First-principles data

Formula & Symmetry & Case & Method & Remark & Result & expt. \\
\hline
MgCu2-type Pt₂Y & - & on the lattice of LaPt2 & PBEsol & - & density of states within about 0.2 eV of the Fermi level 0.594 states/eV per atom; Drude plasma energy (mean over directions) 3.634 eV; resistivity times mean free path, ρλ (mean over directions) 17.03 10⁻¹⁶ Ω m² & - \\
NaN₃ (sodium azide) & R3̄m & +3% uniaxial strain along [0001], other dimensions held & mBJ & - & calculated smallest direct gap 5.654 eV & - \\
AlIn3P4 & P-43m & - & PET-OMAD-S (machine-learned potential) & - & bulk modulus 69 GPa & - \\
T2-Al₂MgC₂ & P3̄m1 & - & PBEsol on HSE06 bands with spin–orbit coupling & - & electron mobility at 300 K (mean over directions) 224.5 cm²/(V s); electron mobility at 300 K (in the basal plane) 232.0 cm²/(V s); electron mobility at 300 K (along c) 209.5 cm²/(V s); electron mobility at 300 K (in the strained plane, on average) 220.8 cm²/(V s); electron mobility at 300 K (normal to the strained plane) 232.0 cm²/(V s); hole mobility at 300 K (mean over directions) 55.44 cm²/(V s) & - \\
TiN (titanium nitride) & - & at 1.5 GPa & MEAM (force field) & - & volume 9.5 Å³/atom & TiN (Fm-3m) at ambient pressure: volume 9.49 Å³/atom (diffraction) \\
antifluorite sodium sulfide & - & -2% biaxial strain in the (001) plane & LDA & - & volume 21.4 Å³/atom & unstrained Na2S (Fm-3m): volume 23.39 Å³/atom (diffraction) \\
NbO (niobium monoxide) & Pm3̄m & at 6 GPa & PET-OMAD-S (machine-learned potential) & without LO-TO splitting & highest zone-center phonon frequency 515 cm-1 & - \\
SnGa₂Li & Fm3̄m & on the lattice of LiAg2Sn & LDA & doubtful & density of states within about 0.2 eV of the Fermi level 0.496 states/eV per atom; mean Fermi velocity 9.378 10⁵ m/s & - \\